DFT results

crystal	symmetry	case	functional	remark	result	measured
kyanite (Al2SiO5)	P-1	-3% [001] uniaxial strain	r2SCAN	-	volume 9.0 A^3/atom	unstrained Al2SiO5 (P-1): volume = 9.19 Å³/atom (diffraction)
cubic Ni-Cu-Al compound NiCu2Al	F-43m	-	PBE	-	volume 12.2 A^3/atom	-
orthorhombic magnesium tin oxide (MgSnO2)	Imma	-3.6% [010] uniaxial strain	r2SCAN+D3(BJ)	doubtful	conduction-band effective mass 1.04 mₑ	-
monoclinic tantalum niobium oxide (TaNbO5)	P2/m	-	PBE0@PBE	-	calculated band gap 4.59 eV	-
orthorhombic nickel monosilicide	Pnma	-1.2% [001] uniaxial strain	GFN1-xTB (tight binding)	doubtful: it relaxed to a cell whose proportions differ from the given one's by over 8%	lowest Γ-point phonon frequency excluding acoustic modes (imaginary reported as negative) 72.81 cm-1	-
trigonal Zn8S5Se3	P3m1	-	MACE-MPA-0 (machine-learned potential)	-	lowest Γ-point phonon frequency excluding acoustic modes (imaginary reported as negative) 27.93 cm-1	-
orthorhombic molybdenum tungsten oxide (MoWO6)	Amm2	biaxially strained by +1.6% in the (001) plane	PBEsol	doubtful	hole effective mass (harmonic mean over directions) 1.661 mₑ	-
orthorhombic Fe-Pt-Ni compound Fe2PtNi	Pmmm	-	PBE	-	volume 12.7 A^3/atom	-
CaFeOS	Pmmm	-	PBE	-	net magnetic moment μ 0.79 μB per atom	-
trigonal titanium tin sulfide (TiSnS4)	P3m1	-	GW (G0W0@PBE)	-	calculated Eg^dir 1.623 eV	-
tetragonal Sc-Nb-Sn compound ScNbSn4	I422	-	PET-OMat-S (machine-learned potential)	-	heat of formation -0.20 eV atom⁻¹	-
trigonal tantalum tungsten molybdenum selenide (Ta2WMoSe8)	P3m1	-	r2SCAN	-	average DOS within approximately ±0.4 eV of the Fermi level 0.332 states/eV per atom	-
rhombohedral yttrium scandium indium nitride (Y6ScInN8)	R-3m	biaxially strained by -3% in the (10-10) plane	PET-OMat-S (machine-learned potential)	-	volume 13.5 A^3/atom	-
inverse spinel MgGa2O4	Imma	-	r2SCAN	-	bulk modulus B0 197 GPa	MgGa2O4 (spinel, Fd-3m): bulk modulus = 192 GPa (single crystal, 298 K, derived from measured elastic stiffnesses)
rhombohedral lanthanum titanium oxide (La4Ti3O12)	R-3	biaxially strained by -2.25% in the (0001) plane	PBEsol	-	conduction-band effective mass 1.72 mₑ	-
trigonal GaInNAs	P3m1	-	optB88-vdW	-	volume 20.1 A^3/atom	-